Simulation summary

formula  space group  case  method  result  observed
LuGa2Ge2  I4/mmm, No. 139  -  r2SCAN+D3(BJ)-ATM  density of states within about 0.2 eV of the Fermi level 0.354 states/eV per atom  -
W2VSi2Ge  Cmmm, No. 65  at the lattice parameters of Ti2VSi2Ge  PBEsol  density of states within about 0.2 eV of the Fermi level 0.662 states/eV per atom; Drude plasma energy (mean over directions) 6.671 eV; resistivity times mean free path, ρλ (mean over directions) 6.997 10⁻¹⁶ Ω m²  -
La2InGa3Al4  Amm2, No. 38  -1.6% uniaxial deformation along [001]  SCAN  density of states within about 0.2 eV of the Fermi level 0.504 states/eV per atom  -
CuPd2In  Fm-3m, No. 225  -  HISS  density of states within about 0.2 eV of the Fermi level 0.305 states/eV per atom; mean Fermi velocity 10.71 10⁵ m/s  -
Mg2PtPd  Cmmm, No. 65  -  HSE06  density of states within about 0.2 eV of the Fermi level 0.178 states/eV per atom; mean Fermi velocity 12.43 10⁵ m/s; shear modulus (Hill average) 54.93 GPa; Young's modulus (Hill average) 142.4 GPa; Poisson's ratio (Hill average) 0.296; longitudinal speed of sound in a polycrystal 4.512 km/s  -
Hf3Te  Pm-3n  -  HSE06  density of states within about 0.2 eV of the Fermi level 0.870 states/eV per atom  -
CaMg3Au4  P4/mmm, No. 123  -  r2SCAN+D3(BJ)+SOC  density of states within about 0.2 eV of the Fermi level 0.306 states/eV per atom  -
L12 Pt3In  -  -  HISS  density of states within about 0.2 eV of the Fermi level 0.558 states/eV per atom; mean Fermi velocity 5.193 10⁵ m/s  -
CoGaGe  F-43m  -  HISS  density of states within about 0.2 eV of the Fermi level 0.399 states/eV per atom; mean Fermi velocity 9.502 10⁵ m/s  -
Sn3NbS2Se3  P3m1, No. 156  -  HSE06  density of states within about 0.2 eV of the Fermi level 0.189 states/eV per atom  -
fluorite-type NiSi2  -  (001)-plane biaxial strain: +1%  LDA  density of states within about 0.2 eV of the Fermi level 0.294 states/eV per atom; mean Fermi velocity 6.680 10⁵ m/s; Drude plasma energy (mean over directions) 5.673 eV; Drude plasma energy (in the basal plane) 5.757 eV; Drude plasma energy (along c) 5.502 eV; resistivity times mean free path, ρλ (mean over directions) 12.41 10⁻¹⁶ Ω m²  unstrained NiSi2 (Fm-3m): plasma energy 4.6 eV (Drude fit to optical constants); unstrained NiSi2 (Fm-3m): plasma energy 4.6 eV
Y2ZnAl6  C2/m, No. 12  -  r²SCAN  density of states within about 0.2 eV of the Fermi level 0.269 states/eV per atom  -
CaCd2As2  I4/mmm, No. 139  at the lattice parameters of CaAg2As2  WC  density of states within about 0.2 eV of the Fermi level 0.210 states/eV per atom  -
ZrZn  Pm-3m  -  PBEsol  density of states within about 0.2 eV of the Fermi level 0.278 states/eV per atom; resistivity times mean free path, ρλ (mean over directions) 50.68 10⁻¹⁶ Ω m²  -
Cu3SbTe4  I-42m  -  r2SCAN+D3(BJ)  density of states within about 0.2 eV of the Fermi level 0.280 states/eV per atom  -
RhNiCu  P3m1, No. 156  -  optB88-vdW  density of states within about 0.2 eV of the Fermi level 1.190 states/eV per atom; mean Fermi velocity 2.957 10⁵ m/s; spin polarisation near the Fermi level -31.95 %; largest spin moment on one atom 0.649 μB  -
SrLiO2  P4/mmm  -  PBEsol  density of states within about 0.2 eV of the Fermi level 0.841 states/eV per atom; mean Fermi velocity 2.401 10⁵ m/s; Drude plasma energy (mean over directions) 3.731 eV; Drude plasma energy (in the basal plane) 4.541 eV; resistivity times mean free path, ρλ (mean over directions) 10.60 10⁻¹⁶ Ω m²; resistivity times mean free path, ρλ (in the basal plane) 7.268 10⁻¹⁶ Ω m²  -
YbPt2Si2  I4/mmm, No. 139  -  HSE06  density of states within about 0.2 eV of the Fermi level 0.466 states/eV per atom  -
TiTaMo2  Fm-3m, No. 225  -  r²SCAN  density of states within about 0.2 eV of the Fermi level 1.188 states/eV per atom; mean Fermi velocity 5.038 10⁵ m/s  -
HfTaSi2C4  P3m1, No. 156  -  r2SCAN+SOC  density of states within about 0.2 eV of the Fermi level 0.348 states/eV per atom  -
RuPt3Ni2  P3m1  -  r2SCAN+SOC  density of states within about 0.2 eV of the Fermi level 1.051 states/eV per atom; largest spin moment on one atom 1.003 μB; largest orbital moment on one atom, in size 0.058 μB  -
NbWSSe3  P3m1  -  r2SCAN+D3(BJ)  density of states within about 0.2 eV of the Fermi level 0.501 states/eV per atom  -
PbGeSi3  R3m, No. 160  -  MS2  density of states within about 0.2 eV of the Fermi level 0.118 states/eV per atom  -
TiNbGaAl  Pmmm, No. 47  (100)-plane biaxial strain: -1%  AM05  density of states within about 0.2 eV of the Fermi level 0.571 states/eV per atom; mean Fermi velocity 4.743 10⁵ m/s  -